Simulation summary

PW91 predicts that the (0001) face of delta-Al3Ni2 (19.6 Å thick film) has a vacuum work function of 4.06 eV.

DFT (LDA) predicts that the (110) face of WGeSi (I4mm, tetragonal) (6.9 Å thick film) has a near-Fermi-level density of states (DOS, window half-width ≈ 0.2 eV) of 0.679 states/eV per atom.

MACE-MPA-0+D3(BJ) (machine-learned potential) gives a neutral copper interstitial defect in Sc2TaNbO8 (P2, monoclinic) (pure-element reservoirs, 24-atom supercell) an energy of formation of 3.52 eV.

SevenNet-0 (machine-learned potential) gives Li2TaNbO6 (R-3, rhombohedral) a Hill shear modulus of 81.18 GPa, a Young's modulus (Voigt–Reuss–Hill average) of 200.5 GPa, an elastic stiffness coefficient c11 of 227.0 GPa, an elastic stiffness coefficient c12 of 47.60 GPa, an elastic stiffness coefficient c13 of 89.35 GPa and an elastic stiffness coefficient c33 of 235.0 GPa.

DFT-PBEsol predicts that the (100) face of TiW3 (C2/m, monoclinic) (4.5 Å thick film) has a surface energy σ of 3.25 J m⁻².

Experiment gives NbOI2 (C2) a = 15.18, b = 3.92, c = 7.52 Å (on the paper's own axes). PBE+D3(BJ) gives NbOI2 (C2, monoclinic) a cell length a of 15.13 Å, a lattice constant b of 3.886 Å, a unit-cell parameter c of 7.508 Å, a density of 5.662 g cm⁻³, an average nearest-neighbour interatomic distance of 2.345 Å and an interaxial angle β in the conventional cell of 105.5 degrees.

DFT-PBE predicts that a neutral vacant germanium site (next to 4 Sn) in SnGe (P21/m, monoclinic) (supercell of 24 atoms) has an average nearest-neighbor outward relaxation at the defect site of -0.429 Å and a maximum host-atom displacement Δr_max of 1.064 Å.

DFT-r2SCAN gives the (001) face of K2NiF4-type Sr2CrO4 (6.4 Å thick film) a vacuum work function of 3.12 eV.

DFT-PBE gives Fe2Co3 (I4/mmm) a cell length a of 2.834 Å, a unit-cell parameter c of 14.15 Å, a density of 8.428 g cm⁻³, an average nearest-neighbour interatomic distance of 2.432 Å and a minimum nearest-neighbour distance of 2.424 Å.

PBE+D3(BJ) predicts that a 2D form of MoSTe (P-3m1, trigonal) (2L) has an average nearest-neighbour interatomic distance of 2.518 Å, a separation of the outermost nuclei along the surface normal of 10.08 Å and a mean layer spacing of 6.829 Å.

AM05 gives the (11-20) face of HgZnS2 (R3m, rhombohedral) (7.9 Å thick film) a surface energy σ of 0.31 J m⁻².

PBEsol+D3 predicts that a neutral copper interstitial defect in ε-In2S3 (30-atom supercell, In-rich conditions) (remark: doubtful: it includes the strain energy of another functional's geometry) has an energy of formation of 1.33 eV.

Measurements on bulk Si (diamond, Fd-3m) find a band gap of 1.14 eV (298 K). DFT-r2SCAN predicts that the (001) face of diamond cubic Si (13.7 Å film with H-terminated surfaces) has a calculated electronic band gap of 1.24 eV.

PBEsol+D3(BJ) predicts that the (100) face of BaCuSbF (P4/nmm, tetragonal) (9.0 Å thick film) has a calculated electronic band gap of 0.00 eV.

DFT-PBEsol gives a sulfur-for-nitrogen substitution (next to 4 Hf and 2 W) in HfWN2 (Pmm2, orthorhombic) (site fraction 1/16) a near-Fermi-level density of states (DOS, window half-width ≈ 0.4 eV) of 0.126 states/eV per atom.

DFT-PBE predicts that neutral antisite aluminum on the scandium sublattice (site 1 of 2) in Sc2InAlN4 (Cm, monoclinic) (supercell of 32 atoms) has an average nearest-neighbor outward relaxation at the defect site of -0.103 Å and a maximum host-atom displacement Δr_max of 0.253 Å.

DFT-PBEsol gives Te substituting for As in zinc-blende AlAs (F-43m) (1 in 16) a cell length a of 5.704 Å, an average bond length at the dopant site (4 nearest neighbors) of 2.717 Å and a change in cell volume per atom of 1.173 %.

In the lab, Mo0.5W0.5Se2 (monolayer, P63/mmc) shows an optical gap of 1.65 eV (monolayer, 12 K, photoluminescence). GFN1-xTB (tight binding) predicts that the neutral selenium self-interstitial in WMoSe4 (C2/m, monoclinic) (supercell of 24 atoms) (remark: doubtful: the cells may differ in a second way, such as a distortion that only some of them made, so their differences needn't come from the stated change) has a calculated width of the largest electronic gap close to E_F of 0.577 eV and a calculated E_gap (HOMO-LUMO) of 0.577 eV.

WC predicts that the (001) surface of rock-salt HfN (Fm-3m) (11.2 Å film) (remark: doubtful: it includes the strain energy of another functional's geometry) has a surface energy σ of 1.65 J m⁻².

As measured, bulk CdSe (zincblende, F-43m) has a band gap of 1.7 eV (300 K). PBE+D4 predicts that the (110) surface of zinc-blende CdSe (F-43m) (4.3 Å film) has a calculated direct band gap of 1.866 eV.

DFT-r2SCAN gives an indium-for-zinc substitution in Mg5Zn2O7 (C2/m, monoclinic) (site fraction 1/6) a substitutional energy of 2.69 eV.

optB88-vdW predicts that a neutral W vacancy in W2AlN (P63/mmc) (32-atom cell) has a near-Fermi-level density of states (DOS, window half-width ≈ 0.4 eV) of 0.561 states/eV per atom.

DFT-PBE gives K2TaAsO6 (Fm-3m, cubic) a bulk modulus B of 173 GPa.

DFT-PBE predicts that HfZrSnGeO8 (Pmmm) (remark: doubtful: it includes the strain energy of another functional's geometry) has a formation energy referenced to the Pmmm phases of HfSn2GeO8 and HfZr2GeO8 of 1.478 meV/atom.

Experiment gives AlN (P63mc) an ionisation energy of 9.5 eV (air-exposed epitaxial film, unchanged after sputter and anneal, synchrotron ARUPS). DFT-r2SCAN gives the (001) face of AlN (Fm-3m, cubic) (6.1 Å thick film) a valence band maximum below the vacuum level of 5.03 eV.

PBE+D3(BJ) predicts that the (110) face of Li2SiO3 (Cmc21, orthorhombic) (13.7 Å thick film) has a valence band maximum below the vacuum level of 6.77 eV.

HSEsol gives TiVO4 (Pmc21, orthorhombic) a net magnetization of 0.17 μ_B/atom.

PBEsol+D3(BJ) predicts that the (11-20) surface of In2NP (P3m1) (3.8 Å film) has a calculated direct band gap of 1.879 eV.

DFT-PBEsol gives the (11-20) face of Ba2CaF6 (P-3m1, trigonal) (8.5 Å thick film) a valence band maximum below the vacuum level of 6.51 eV.

LDA (VWN) predicts that a sheet of BiSbSe3 (R3m) (2 layers) has a calculated electronic band gap of 0.30 eV.

DFT-PBEsol predicts that the (110) face of NaPb (P4/mmm, tetragonal) (11.9 Å thick film) has an average nearest-neighbour interatomic distance of 3.261 Å, a slab thickness d between the centres of the outermost atoms of 9.957 Å and a minimum nearest-neighbour distance of 3.146 Å.

DFT (LDA) gives the (010) face of Y2Hf2O7 (C2/m, monoclinic) (4.7 Å thick film) an electron affinity χ of 1.85 eV.